First-principles data

PET-OMat-S (machine-learned potential) gives Ag5CuSn2 in Pm a shear modulus (VRH average) of 15.99 GPa, an aggregate Young's modulus Y (VRH) of 44.77 GPa, a ν_H of 0.400, a polycrystalline longitudinal sound velocity of 3.211 km/s, a polycrystalline transverse sound velocity of 1.309 km/s and a Debye temperature derived from elastic moduli of 166.2 K. r²SCAN gives rock-salt YP in Fm-3m a cell volume per atom of 22.9 A^3/atom. Experimentally, it has a volume of 22.69 Å³/atom (diffraction). PBE predicts that GeC in Pm (+1% [100] uniaxial strain) has a DOS within ~0.2 eV of E_F of 0.234 states/eV per atom. RPBE gives Ba2Ag2CSe in P-6m2 (remark: doubtful) a DOS within ~0.2 eV of E_F of 0.084 states/eV per atom. PBE+U predicts that MgEuPdIn3 in P21/m has a formation energy from the elements of -0.44 eV/atom. LDA gives rock-salt ScN in Fm-3m (remark: without LO-TO splitting) a highest phonon wavenumber at q = 0 (without LO–TO splitting) of 318 cm-1. Experiment gives ScN (Fm-3m) a highest zone-centre phonon of 340.7 cm⁻¹ (film, spectroscopic ellipsometry). GFN1-xTB (tight binding) predicts that wurtzite AlP in P63mc has a K_0 of 69 GPa. Experimentally, AlP (F-43m) has a bulk modulus of 95 GPa. PBE predicts that RbTlTe2 in P63/mmc (remark: doubtful: it includes the strain energy of another functional's geometry) has a formation energy from the elements of -0.37 eV/atom. rVV10 predicts that VSnS4 in C2/m has a cell volume per atom of 20.9 A^3/atom. optB88-vdW gives GeSSe in P3m1 (remark: without LO-TO splitting) a highest phonon wavenumber at q = 0 (without LO–TO splitting) of 331 cm-1. rVV10 predicts that Pb2BiNbO6 in Pmm2 (remark: doubtful) has a hole effective mass m_h* harmonically averaged over directions of 1.488 m0. rigid-ion Morse (force field) gives SnGe2SiO8 in Imm2 a cell volume per atom of 9.8 A^3/atom. PBE gives PbBi in P4/mmm a K_0 of 44 GPa. r2SCAN+D3(BJ) gives In4Se3S in P-3m1 (P-3m1 order with 17% unlike pairs) a hole effective mass m_h* harmonically averaged over directions of 0.257 m0 and a configurational energy (P3m1 ordering taken as zero) of 0.019 meV per atom. PBE gives MgSnO2 in Pm a calculated density of 4.510 g/cc, a mean nearest-neighbour distance of 2.035 Å, a cell parameter a of 7.025 Å, a lattice parameter b of 3.336 Å, a c lattice constant of 11.01 Å and an angle between the a and c axes of the conventional cell of 92.15 deg. PBE+D3 gives Sb6S2Se3Te4 in Cm a formation energy from the elements of -0.19 eV/atom.